DFT results

Crystal; Space group; Case; Method; Remark; Result; observed
Au5Ag6In3; #156; (0001)-plane biaxial strain: -0.75%; DFT (PBEsol); doubtful; energy difference ΔE with respect to the unstrained lattice 0.697 meV per atom; -
Cs2InYBr6; #225; using the Cs2NaYBr6 cell parameters; DFT (PBEsol); without LO-TO splitting; highest phonon wavenumber at q = 0 (without LO–TO splitting) 217 1/cm; -
Ta2NbGe6; C222; -; BLYP; doubtful: it includes the strain energy of another functional's geometry; ΔHf 0.10 eV atom⁻¹; -
fluorite-type tin(IV) oxide; #225; -; r2SCAN meta-GGA; -; cell volume per atom 10.9 A^3/atom; SnO2 (P42/mnm): volume = 11.92 Å³/atom (diffraction)
Hf3TaS6Se2; -; 2D form, strained +6% along both in-plane axes; SCAN; -; mean density of states in a window of roughly ±0.2 eV centred on EF 0.396 states/eV per atom; -
alpha-quartz GeO2; P3221; -; PBEsol+D3(BJ); -; cell volume per atom 13.1 A^3/atom; volume = 13.54 Å³/atom (298 K, diffraction)
Ga4Al3As7; #160; -; DFT-LDA; -; theoretical band-gap energy 0.77 eV; -
BaZn2PAs; #156; -; MACE-MPA-0 (machine-learned potential); -; bulk modulus K 58 GPa; -
Sb4P3Cl3; Cm; -; MACE-MPA-0 (machine-learned potential); without LO-TO splitting; highest phonon wavenumber at q = 0 (without LO–TO splitting) 351 1/cm; -
SiSSe; #156; -; PET-OMat-S+D3(BJ) (machine-learned potential); -; "Hill shear modulus 25.53 GPa; aggregate Young's modulus Y (VRH) 65.56 GPa; elastic constant C11 158.9 GPa; elastic constant C12 42.25 GPa; elastic constant C13 24.33 GPa; elastic constant C33 45.19 GPa"; -
MoRu11; #155; -; DFT (PBEsol); -; mean density of states in a window of roughly ±0.4 eV centred on EF 0.891 states/eV per atom; -
CoMnCSe; #31; -; MACE-MPA-0 (machine-learned potential); -; cell volume per atom 12.3 A^3/atom; -
Zr2Nb3C2N3; I4mm; +3% biaxial strain in the (100) plane, other dimensions held; DFT (PBE); -; theoretical band-gap energy 0.00 eV; -
Mo2CoNiP2; P-62m; -; SevenNet-l3i5 (machine-learned potential); -; cell volume per atom 12.3 A^3/atom; -
InSbSeTe2; -; 2D form, using the BiSbSeTe2 cell parameters; PBE+D3(BJ); doubtful; ionization energy 4.99 eV; -
Lu12Fe2Pb3; #139; -; DFT (PBE); -; highest spin moment of any atom 0.860 Bohr magnetons; -
BaPbZr2O6; #123; ε = -4.5% along [110], all other strain components zero; DFT-LDA; -; theoretical lowest direct band-gap energy E_dir 3.334 eV; -
InGa5Al2Sb8; #8; -; PET-OMat-S+D3(BJ) (machine-learned potential); -; "Hill shear modulus 26.14 GPa; aggregate Young's modulus Y (VRH) 66.80 GPa; Poisson's ratio (Hill) 0.278; Vickers hardness predicted by an empirical model 3.947 GPa; polycrystalline longitudinal sound velocity 4.035 km s⁻¹; speed of sound (shear waves, polycrystal) 2.239 km s⁻¹"; -
Al3PAs2; #44; -; BLYP; doubtful; electron effective mass 0.35 m0; -
Sn2SiS6; -; 2D form; r2SCAN meta-GGA; -; conduction band minimum below the vacuum level 5.24 eV; -
WMoS2Se2; #6; -; PBE+D3(BJ); -; min. optical phonon freq. at Γ (imag. as negative) 122.7 1/cm; -
GaAlO3; #155; R32 chemical order, 12% hetero-pairs; DFT (PBEsol); -; cell volume per atom 9.1 A^3/atom; -
Cd2Zn2Se2TeS; #143; -; PET-MAD-S 1.6+D3(BJ) (machine-learned potential); -; bulk modulus K 55 GPa; -
B2 AuZn; Pm-3m; -; DFT (PBEsol); without LO-TO splitting; highest phonon wavenumber at q = 0 (without LO–TO splitting) 144 1/cm; -
Cs; P63/mmc; -; DFT-LDA; -; "mean density of states in a window of roughly ±0.2 eV centred on EF 1.257 states/eV per atom; average Fermi velocity 5.337 10⁵ m/s"; -
LiI; Fm-3m; -; PBE0; -; theoretical lowest direct band-gap energy E_dir 6.141 eV; band gap = 5.9 eV
SnPt2S6; P-3m1; -; PBE+D3(BJ); -; bulk modulus K 50 GPa; -
ScCdInO4; #74; -; DFT (PBE); -; electron effective mass 0.26 m0; -
Pb2TiNbO6; #123; -; DFT (PBE); -; mean density of states in a window of roughly ±0.2 eV centred on EF 0.235 states/eV per atom; -
Al6N5Sb; P3m1; -; PET-OMat-S (machine-learned potential); without LO-TO splitting; highest phonon wavenumber at q = 0 (without LO–TO splitting) 796 1/cm; -
B2AsSb; P-4m2; -; PBE+D3(BJ); -; "Hill shear modulus 104.6 GPa; aggregate Young's modulus Y (VRH) 241.2 GPa; elastic constant C11 267.5 GPa; elastic constant C12 16.47 GPa; elastic constant C13 61.86 GPa"; -
SbBr3 (antimony(III) bromide); #12; -1.6% uniaxial strain parallel to [100]; PBE+D3(BJ); -; "maximum first-shell bond length around antimony 2.832 Å; mean strain normal to the load axis 0.447 %"; -